SevenNet-0 (machine-learned potential) gives trigonal Ag5Cu (P-3m1, no. 164) a volume of 17 Å³/atom.
DFT (PBEsol) gives a (110) film of LaYRuCu (about 7 Å thick, with Ag for the outermost Cu) a work function of 3.3 eV.
DFT-LDA predicts that W substituting for Pt in PtTe (R-3m) (1 in 14) has a density of states within about 0.4 eV of the Fermi level of 0.463 states/eV per atom.
HSE03 gives monoclinic Pt6NbAl8 (Cm, no. 8) (two solute atoms near each other) a density of states within about 0.4 eV of the Fermi level of 0.263 states/eV per atom.
HISS gives Mo substituting for Nb in cubic perovskite BaNbO3 (Pm-3m) (1 in 8) a largest spin moment on one atom of 1.807 μB.
HSE06 hybrid DFT predicts that monoclinic CoCu2Al8(001) surface (C2/m, no. 12) (9.9 Å thick layer) (remark: doubtful: it includes the strain energy of another functional's geometry) has a surface energy of 1.0 J/m2.
r2SCAN+SOC gives β-thorium disilicide(11-20) surface (12.3 Å thick layer) a density of states within about 0.2 eV of the Fermi level of 0.557 states/eV per atom.
BLYP gives cubic NbCo2Ga(110) surface (Fm-3m, no. 225) (8.3 Å thick layer) (remark: doubtful: it includes the strain energy of another functional's geometry) a surface energy of 1.4 J/m2.
r2SCAN+D3(BJ) predicts that Na replacing Sc (15-fold site) in scandium germanide Sc₅Ge₃ (P6₃/mcm) (1-in-20 replacement) has a substitution energy of 2.0 eV.
DFT-LDA gives tetragonal Mg2Y(001) surface (I4_1/amd, no. 141) (6.9 Å thick layer) (remark: doubtful: it includes the strain energy of another functional's geometry) a surface energy of 1.0 J/m2.
PET-MAD-S 1.6 (machine-learned potential) predicts that rhombohedral SnGe8C (R3m, no. 160) has a shear modulus (Hill average) of 38.15 GPa, a Young's modulus (Hill average) of 96.23 GPa, an elastic constant C11 of 115.2 GPa, an elastic constant C12 of 42.72 GPa, an elastic constant C13 of 35.25 GPa and an elastic constant C33 of 150.3 GPa.
DFT (PBEsol) predicts that tetragonal Co3Pt2Pd2Ni (P-4m2, no. 115) has a density of states within about 0.4 eV of the Fermi level of 1.265 states/eV per atom, a spin polarisation near the Fermi level of -57.65 % and a largest spin moment on one atom of 1.898 μB.
r2SCAN meta-GGA gives hexagonal ordered ZrZnGa0.5Al0.5(11-20) surface (P-6m2, no. 187) (4.3 Å thick layer) a work function of 4.4 eV.
DFT (PBEsol) gives the (100) surface of NaLiSeO4 (I-4) (10.5 Å film) an ionization energy of 7.5 eV.
DFT (PBEsol) predicts that a neutral Mg-on-Pd antisite defect (Mg_Pd) in cubic MgZrPdCu (F-43m, no. 216) (supercell of 32 atoms) has a density of states within about 0.4 eV of the Fermi level of 0.628 states/eV per atom.
As measured, TiFeCoSn (F-43m) has a = 6.069 Å (polycrystal, 295 K, powder XRD). r2SCAN meta-GGA gives cubic TiFeCoSn (F-43m, no. 216) (remark: doubtful) a lattice constant a of 6.074 Å, a density of 8.338 g/cm³, a mean distance to the nearest neighbour of 2.630 Å and a shortest distance between two atoms of 2.630 Å.
HSE03 predicts that orthorhombic Ca2ScO3(001) surface (Immm, no. 71) (4.9 Å thick layer) has a density of states within about 0.2 eV of the Fermi level of 0.322 states/eV per atom.
HSE06 hybrid DFT gives a (11-20)-cut slab of BaYZn2Ge2 (about 8 Å thick, orientation given in the ordered crystal's axes, with lithium in place of the outermost zinc) a work function of 2.7 eV.
SG4 predicts that tetragonal Y4CSn2(100) surface (I4/mmm, no. 139) (11.8 Å thick layer) has a work function of 3.2 eV.
HSE06 hybrid DFT predicts that wolframite-type scandium tantalate (P2/c, no. 13) has a density of 6.876 g/cm³, a mean distance to the nearest neighbour of 1.953 Å, a lattice constant a of 4.808 Å, a lattice constant b of 5.694 Å, a lattice constant c of 5.116 Å and a β of the conventional cell of 91.48 °.
HSE06 hybrid DFT gives Si substituting for Al (site 4 of 5) in GaAl5P5As (P3m1) (1 in 20) (remark: doubtful) a net spin moment of the cell of 0.500 μB and a largest spin moment on one atom of 0.007 μB.
As measured, undoped InTe (tetragonal TlSe-type, I4/mcm) has a band gap of 0.4 eV (77 K, scanning tunnelling spectroscopy). r2SCAN meta-GGA predicts that a Ca dopant on an In site (Ca_In) (10-fold site) in tetragonal indium monotelluride (I4/mcm, no. 140) (1 in every 16 substituted) has a theoretical widest gap near the Fermi level of 0.298 eV and a theoretical gap between filled and empty levels of 0.000 eV.
HSE06 hybrid DFT gives monoclinic Ga4NP2As (Pm, no. 6) a theoretical gap between filled and empty levels of 0.045 eV.
r2SCAN+rVV10 gives the (010) surface of SrCuCo2F8 (Cmmm) (7.2 Å film) a surface energy of 0.5 J/m2.
r2SCAN+rVV10 gives tetragonal TaSe4 (P4/mcc, no. 124) a density of states within about 0.4 eV of the Fermi level of 0.245 states/eV per atom.
r2SCAN meta-GGA predicts that a C dopant on an O site (C_O) (next to 3 Al) in calcium titanate-type magnesium aluminum oxide (6.25% C-doped) has a theoretical widest gap near the Fermi level of 2.367 eV and a theoretical gap between filled and empty levels of 0.909 eV.
PET-OMat-S (machine-learned potential) predicts that the (11-20) surface of VMo2C2 (R-3m) (7.4 Å film) has a surface energy of 2.8 J/m2.
HSE06 hybrid DFT gives a neutral F vacancy (V_F) (site 4 of 4) in triclinic InNH5OF4 (P-1, no. 2) (supercell of 24 atoms) (remark: doubtful: the result may have an error that comes from the set-up or the analysis) a mean outward shift of the defect site's first shell of neighbours of 0.183 Å.
HSE06 hybrid DFT predicts that the (101) surface of SrCo2Sb2 (I4/mmm) (12.0 Å film) has a net moment of 0.8 μB/atom.
HSE06 hybrid DFT predicts that a Zn dopant on a B site (5-fold site) in MgB₄ (magnesium tetraboride) (Pnma) (1-in-32 replacement) has a theoretical widest gap near the Fermi level of 0.346 eV and a theoretical gap between filled and empty levels of 0.000 eV.
r2SCAN+D3(BJ)-ATM gives Ca2ZnO3 (Immm) an energy of formation of -2.7 eV/atom.
mBEEF predicts that a neutral Ta vacancy in Ti2TaNbC3 (R3m) (28-atom cell) has a density of states within about 0.4 eV of the Fermi level of 0.488 states/eV per atom.